Within PET-OMat-S+D3(BJ) (machine-learned potential), C₃H₃N₇S₃ (P-1, No. 2) is found to have a mean atomic volume of 13.6 A^3/atom.
C16H24B2P2 (P-1) (at 1 GPa) was studied in r2SCAN+D3(BJ), where its mean atomic volume equals 8.7 A^3/atom. Experimentally, C16H24B2P2 (P-1) at ambient pressure has a volume of 9.55 Å³/atom (99 K, diffraction).
VSi4 (Im-3m) was studied in mBEEF, where its mean atomic volume equals 15.4 A^3/atom.
the Hf-Fe-Rh compound Hf₄Fe₃Rh (P4/mmm, No. 123) was studied in DFT-PBEsol, where its mean atomic volume equals 15.4 A^3/atom.
Within PET-OMat-S (machine-learned potential), the In-Ni-Ga compound InNi₄Ga₃ (R-3m, No. 166) (uniaxial strain ε = +3% along [11-20]) is found to have a mean atomic volume of 13.4 A^3/atom.
Within DFT-r2SCAN, the Ti-W-Ru-Co compound Ti₂WRu₄Co (C2/m, No. 12) is found to have a mean atomic volume of 14.0 A^3/atom.
Within r2SCAN+rVV10, Y2Sb2Te3 (R-3m) is found to have a mean atomic volume of 33.2 A^3/atom.
Fe₆CAs₂ (P-31m, No. 162) (P = 10 GPa) was studied in MACE-MPA-0 (machine-learned potential), where its mean atomic volume equals 11.4 A^3/atom.
Within rev-vdW-DF2, the lanthanum platinum lead silicide LaPtPb₂Si (I4mm, No. 107) is found to have a mean atomic volume of 25.5 A^3/atom.
Within DFT-PBEsol, the Pd-Ni compound PdNi₅ (C2/m, No. 12) is found to have a mean atomic volume of 11.2 A^3/atom.
Within SevenNet-0 (machine-learned potential), Pb₇STe₆ (C2/m, No. 12) is found to have a mean atomic volume of 34.1 A^3/atom.
TiSn3S6Se2 (C2) (at 1.5 GPa) was studied in DFT-PBEsol, where its mean atomic volume equals 22.3 A^3/atom.
Within rVV10, Pb₆H₁₈F₂N₂Pd (C2/m, No. 12) is found to have a mean atomic volume of 15.2 A^3/atom.
Within DFT-PBEsol, the indium gallium aluminum nitride In₆GaAlN₈ (P3m1, No. 156) (under biaxial strain of -1.2% in the (0001) plane) is found to have a mean atomic volume of 14.0 A^3/atom.
Within EAM (force field), the Ti-Ni-Ag compound Ti₄NiAg (P4/mmm, No. 123) (under biaxial strain of -2% in the (110) plane) is found to have a mean atomic volume of 16.4 A^3/atom.
GeSn₈C (R3m, No. 160) was studied in DFT-PBEsol, where its mean atomic volume equals 29.7 A^3/atom.
Li₂TeCl₆ (P-31m, No. 162) (uniaxial strain ε = +3% along [1-100]) was studied in rev-vdW-DF2, where its mean atomic volume equals 23.8 A^3/atom.
Co3Ni5 (I-4m2) was studied in MACE-MPA-0 (machine-learned potential), where its mean atomic volume equals 11.0 A^3/atom.
the potassium tin arsenide KSnAs (P6₃mc, No. 186) (under biaxial strain of -2% in the (10-10) plane) was studied in PET-MAD-S 1.6 (machine-learned potential), where its mean atomic volume equals 30.6 A^3/atom. Experiment gives unstrained KSnAs (P63mc) a volume of 31.21 Å³/atom (diffraction).
the Pt-Ni-Ru compound Pt₁₂Ni₂Ru (I4/m, No. 87) was studied in SevenNet-0 (machine-learned potential), where its mean atomic volume equals 15.0 A^3/atom.
Within SevenNet-l3i5 (machine-learned potential), Co5PdMn2 (R3m) is found to have a mean atomic volume of 11.5 A^3/atom.
Within DFT-r2SCAN, the cesium palladium nickel hydride Cs₂PdNiH₆ (P-3m1, No. 164) is found to have a mean atomic volume of 16.8 A^3/atom.
C₂₆H₁₀F₄S₄ (P2₁/c, No. 14) (P = 1.5 GPa) was studied in PET-MAD-S 1.6+D3(BJ) (machine-learned potential), where its mean atomic volume equals 10.4 A^3/atom. As measured, C26H10F4S4 (P21/c) at ambient pressure has a volume of 11.46 Å³/atom (113 K, diffraction).
Within DFT-PBEsol, Pt2Ge2TeSe (P21) (-1% uniaxial strain along [010]) is found to have a mean atomic volume of 19.2 A^3/atom.